Computed values

When rhombohedral titanium vanadium carbide TiVC2 [R-3m] (under biaxial strain of +2% in the (11-20) plane) is calculated with PET-OMAD-S (machine-learned potential), the energy relative to the unstrained structure is 11.36 meV atom⁻¹ and the direction-averaged in-plane stress σip (positive for tension) is 9.720 GPa.
When triclinic indium gallium aluminum arsenide In2Ga3AlAs6 [P1] is calculated with DFT (r2SCAN), the conduction-band effective mass is 0.05 m_0.
We ran DFT (r2SCAN) on monoclinic indium copper oxide InCuO [C2/c] (pressure: 10 GPa) and found that its a is 6.520 Å, its lattice parameter b is 5.680 Å, its lattice constant c is 10.78 Å, its theoretical density is 7.051 g/cm3, its average nearest-neighbor distance is 1.976 Å and its shortest bond length from O to its first coordination sphere is 1.803 Å.
When Mo4Se7Te [Pm] (+1.5% biaxial strain in the (001) plane) is calculated with HSEsol, the theoretical smallest direct gap is 1.483 eV.
We ran SCAN on LaScO3 [P3m1] and found that its V/N is 13.9 Å³ per atom. When LaScO3 (Pnma) is measured, the volume is 13.31 Å³/atom (diffraction).
We ran MACE-MPA-0 (machine-learned potential) on tetragonal titanium vanadium silicide TiV4Si3 [I4/mcm] (under biaxial strain of -2.4% in the (001) plane) and found that its energy relative to the unstrained structure is 20.64 meV atom⁻¹ and its direction-averaged in-plane stress σip (positive for tension) is -10.78 GPa.
When rhombohedral silver lutetium sulfide AgLuS2 [R-3m] is calculated with DFT (PBEsol), the static dielectric constant κ is 25.4.
We ran PBE+D3(BJ) on rhombohedral indium gallium aluminum oxide In2GaAlO6 [R3] and found that its formation energy is -1.98 eV/atom.
When monoclinic ordered Zr0.25Ti0.75Si [Pm] is calculated with PET-OMat-S (machine-learned potential), the B0 is 142 GPa.
When antiperovskite Co3SnC [Pm-3m] (-1.2% biaxial strain in the (001) plane) is calculated with DFT (PBE), the net spin moment is 0.34 μB/atom.
We ran DFT (PBE) on BaSrHfTiO6 [Pmmm] (+1.5% uniaxial strain along [001]) (remark: doubtful: the result may have an error that comes from the set-up or the analysis) and found that its conduction-band effective mass is 0.68 m_0.
When trigonal Mg4TiSiO8 [P3m1] is calculated with DFT (PBEsol), the θD from elastic constants is 623.5 K.
When hexagonal molybdenum germanide Mo5Ge3 [P6_3/mcm] is calculated with DFT (PBE), the formation energy is -0.01 eV/atom.
We ran PET-OMAD-S (machine-learned potential) on orthorhombic yttrium indium nitride YIn4N5 [Immm] (remark: without LO-TO splitting) and found that its highest phonon wavenumber at q = 0 (without LO–TO splitting) is 545 cm-1.
We ran PBE+D3(BJ) on trigonal ordered InSe0.5S0.5 [P-3m1] and found that its theoretical density is 5.071 g/cm3, its average nearest-neighbor distance is 2.597 Å, its a is 3.958 Å, its lattice constant c is 16.45 Å and its mean distance between the indium site and the 4 closest atoms is 2.647 Å.
We ran PBE+D3(BJ) on hexagonal ordered GaTe0.5Se0.5 [P-6m2] (pressure: 3 GPa) and found that its lowest optical-branch frequency at the BZ center (negative for an imaginary mode) is 31.63 cm-1.
We ran DFT (PBEsol) on In4PAs2Sb [Pmm2] and found that its formation energy is -0.14 eV/atom.
When rhombohedral indium(III) fluoride [R-3c] is calculated with PET-OMat-S+D3(BJ) (machine-learned potential), the B0 is 24 GPa.
We ran DFT (PBE) on wurtzite InN [P63mc] and found that its V/N is 16.0 Å³ per atom. When InN (P63mc) is measured, the volume is 15.39 Å³/atom (diffraction).
We ran PET-OMat-S (machine-learned potential) on hexagonal ordered Hf0.5Zr0.5 [P-6m2] (under biaxial strain of +3% in the (0001) plane) and found that its V/N is 23.8 Å³ per atom.
When monoclinic lead iron tantalum oxide PbFeTaO5 [C2/c] is calculated with PBE+U, the a is 7.169 Å, the lattice parameter b is 9.443 Å, the lattice constant c is 7.656 Å and the ∠(a, c) of the conventional cell is 115.2 deg.
We ran DFT (LDA) on B1 lead(II) sulfide (remark: without LO-TO splitting) and found that its highest phonon wavenumber at q = 0 (without LO–TO splitting) is 58 cm-1. In the lab, PbS (Fm-3m) shows a highest zone-centre phonon of 65.04 cm⁻¹ (300 K, zone-centre TO phonon).
We ran DFT (PBEsol) on Mn3Co6Ga2Sn [P-3m1] and found that its theoretical density is 9.156 g/cm3, its average nearest-neighbor distance is 2.428 Å, its a is 4.044 Å, its lattice constant c is 9.942 Å and its mean distance between the tin site and the 8 closest atoms is 2.523 Å.
When trigonal ordered Sc0.5Ga0.5N [P3m1] (+4.5% (11-20) biaxial strain, out-of-plane dimension fixed) is calculated with HSEsol, the theoretical band-gap energy is 2.76 eV.
When monoclinic ordered Ge0.5Si0.5O2 [Cc] is calculated with DFT (LDA) (remark: doubtful: it includes the strain energy of another functional's geometry), the formation energy is -2.45 eV/atom.
We ran MACE-MPA-0 (machine-learned potential) on cubic ordered Si0.5Sn0.5 [F-43m] and found that its B0 is 70 GPa.
We ran SevenNet-0 (machine-learned potential) on cubic Laves phase EuAl2 and found that its V/N is 22.0 Å³ per atom.
We ran hybrid DFT (HSE06) on monoclinic molybdenum vanadium oxide MoV3O8 [C2/m] (under biaxial strain of -0.75% in the (001) plane) and found that its largest local magnetic moment (spin contribution) is 1.352 Bohr magnetons.
When tetragonal lithium zinc nitride [P4/nmm] is calculated with DFT (LDA), the V/N is 9.8 Å³ per atom. As measured, LiZnN (F-43m) has a volume of 9.67 Å³/atom (diffraction).
When monoclinic LaTi2SbO6 [Cm] (pressure: 8 GPa) is calculated with DFT (PBEsol), the a is 5.643 Å, the lattice parameter b is 5.354 Å, the lattice constant c is 7.750 Å, the theoretical density is 6.459 g/cm3, the average nearest-neighbor distance is 2.010 Å and the shortest bond length from Sb to its first coordination sphere is 2.237 Å.
We ran DFT (r2SCAN) on orthorhombic Cs3KRb2Cl3Br3 [Cmm2] (+3.6% (010) biaxial strain, out-of-plane dimension fixed) and found that its conduction-band effective mass is 0.37 m_0.
We ran rev-vdW-DF2 on hexagonal niobium molybdenum selenide NbMoSe4 [P-6m2] (under biaxial strain of -2.4% in the (0001) plane) and found that its strain along the (0001) plane normal is 1.028 %.